formula & space group & system & theory & remark & result & expt. \\
\hline
AlAu₆Mo & P4/mmm & - & rev-vdW-DF2 & not the ground state; doubtful: the run may have ended in a false, metastable or unconverged electronic or spin state & net spin moment 0.00 μ_B/atom & - \\
Al₄Ga₃P₇ & I4̄m2 & - & HSE06 & - & calculated VBM–CBM gap 2.26 eV & - \\
BaO₁₂Sr₃Ti₄ & P4/mmm & - & PBEsol & - & lowest zone-center optical phonon frequency (negative if imaginary) -113.6 cm-1; orientationally averaged electronic relative permittivity ε_r,∞ 6.413; isotropically averaged refractive index n(λ → ∞) 2.532; birefringence Δn (n_e − n_o) 0.002 & - \\
Zr2GeSiO8 & C2/m & - & PBEsol & - & lowest zone-center optical phonon frequency (negative if imaginary) 55.67 cm-1 & - \\
BaSr2Zn & P4mm & - & PBEsol & - & cell volume per atom 41.3 Å³ per atom & - \\
Ru₃Ti₄W & I4/mmm & - & r2SCAN & - & density of states within about 0.2 eV of the Fermi energy 0.716 states/eV per atom & - \\
GeLi₂S₂Se₂Sr & C2 & +2% biaxial strain in the (001) plane, other dimensions held & PBEsol & - & lowest zone-center optical phonon frequency (negative if imaginary) 80.30 cm-1; orientationally averaged electronic relative permittivity ε_r,∞ 5.565; isotropically averaged refractive index n(λ → ∞) 2.359 & - \\
L10 IrV & - & +0.5% biaxial strain in the (100) plane & HSE06 & without LO-TO splitting & maximum zone-center phonon frequency (no LO-TO splitting) 252 cm-1 & - \\
Pt2CuIn & I4/mmm & - & PBEsol & - & calculated VBM–CBM gap 0.00 eV & - \\
CaIrZr & P4/nmm & - & HSE03+SOC & - & calculated VBM–CBM gap 0.00 eV & - \\
Al₄AsPSb₂ & R3m & +2.4% shear strain between [1-100] and [11-20] & optB88-vdW & - & E_strained − E_unstrained 1.809 meV per atom; σ_shear 0.927 GPa & - \\
GaY₃ & P4/mmm & - & r2SCAN & - & mass per unit volume 4.920 g/cm³; mean nearest-neighbour distance 3.202 angstrom; lattice parameter along the a axis 3.531 angstrom; unit cell dimension c 9.108 angstrom; mean bond length between the Ga site and its 8 nearest neighbours 3.093 angstrom & - \\
HgSTe₄Zn₄ & R3m & +0.5% uniaxial strain along [1-100] & r2SCAN & - & calculated minimum vertical band gap 0.239 eV & - \\
TiPtNi2 & Cmcm & - & PBEsol & doubtful & e-ph coupling constant 0.166; average distance an electron travels between collisions at 300 K 46.67 nm & - \\
GeO2 & Ima2 & -2% uniaxial strain along [100] & PBEsol & - & calculated minimum vertical band gap 3.800 eV & unstrained GeO2 (rutile, P42/mnm): band gap = 4.68 eV (10 K, optical absorption) \\
Ca₃O₆W & C2/m & +3% uniaxial strain along [100] & r2SCAN & - & E_strained − E_unstrained 6.974 meV per atom; uniaxial stress (tension positive) 5.627 GPa & - \\